| compound | symmetry | case | functional | result | measured |
|---|---|---|---|---|---|
| LuZnBiO | P4/nmm | - | HSE | calculated smallest direct gap 0.66 eV; density ρ 9.73 g cm⁻³; E_compound − E_competing phases 119 meV atom⁻¹ | - |
| KFeBr4 | I-42m | - | r²SCAN+U+rVV10 | formation energy from the elements -1.11 eV/atom | - |
| hexagonal europium copper antimonide EuCuSb | P63/mmc, No. 194 | - | r²SCAN+rVV10 | formation energy from the elements -0.84 eV/atom | - |
| tetragonal Mg2BeTeF4 | I-42d, No. 122 | - | GGA-PBE | calculated VBM–CBM gap 3.55 eV | - |
| orthorhombic WSb2O6 | Fmm2, No. 42 | - | HSE | calculated VBM–CBM gap 3.21 eV | WSb2O6 (P-1): band gap 2.38 eV (nanostructure, UV-vis absorption edge of a suspension) |
| orthorhombic TiNiBe intermetallic | Pnma, No. 62 | - | r²SCAN | calculated VBM–CBM gap 0.00 eV | - |
| orthorhombic strontium lanthanum indium selenide Sr2LaInSe4 | Cmmm, No. 65 | - | HSE | calculated smallest direct gap 2.05 eV | - |
| Ba2BiTaN2 | P21/m | no spin | r²SCAN+rVV10 | G 26 GPa; E-modulus 65 GPa | - |